In experiments on unstrained Si (Fd-3m), the volume is 20.02 Å³/atom (298 K, diffraction).
Task: estimate the CAM-B3LYP result for hexagonal diamond Si [P6₃/mmc] (ε_biax = +2% in the (112̄0) plane).
Answer: volume 20.7 Å^3/atom

Q: What does PBEsol give for cubic Ca₆SnS₈ [Fm3̄m]?
A: The volume is 23.6 Å^3/atom.